Within mBEEF, Fe5Ge (P-3m1) is found to have a magnetic moment of 2.00 μB/atom. Within r2SCAN+rVV10, Fe2PtAl3 (P4/mmm) (uniaxially strained by +1% along [100]) is found to have a magnetic moment of 0.08 μB/atom. Within WC, CrIr3 (Pm-3m) (uniaxially strained by +1.5% along [111]) is found to have a magnetic moment of 0.29 μB/atom. Within PBEsol+SOC, Cu2UF6 (P321) is found to have a magnetic moment of 0.18 μB/atom. Ti4CoCu (P4/mmm) (+0.5% biaxial strain parallel to (110)) was studied in r2SCAN meta-GGA, where its magnetic moment equals 0.12 μB/atom. Cs2MoBr5I (I4mm) (cell parameters taken from Rb2MoBr5I) was studied in HSE06 hybrid DFT, where its magnetic moment equals 0.22 μB/atom. Within DFT-LDA, Mn4GaC2As (P-6m2) is found to have a magnetic moment of 0.63 μB/atom. Within HISS, SrMnPb (P4/nmm) (on the lattice of SrMnGe) is found to have a magnetic moment of 1.28 μB/atom. Co2PtSiGe (Amm2) (6 GPa) was studied in r2SCAN meta-GGA, where its magnetic moment equals 0.00 μB/atom. Sr2CrF6 (Cmce) was studied in HSE06 hybrid DFT, where its magnetic moment equals 0.44 μB/atom. Within r2SCAN meta-GGA, Fe2CoAlC (P4/mmm) is found to have a magnetic moment of 1.04 μB/atom. In experiments on TaCo2Al (Fm-3m), the saturation moment per atom is 0.375 μB. Within r2SCAN meta-GGA, Heusler TaCo2Al is found to have a magnetic moment of 0.50 μB/atom.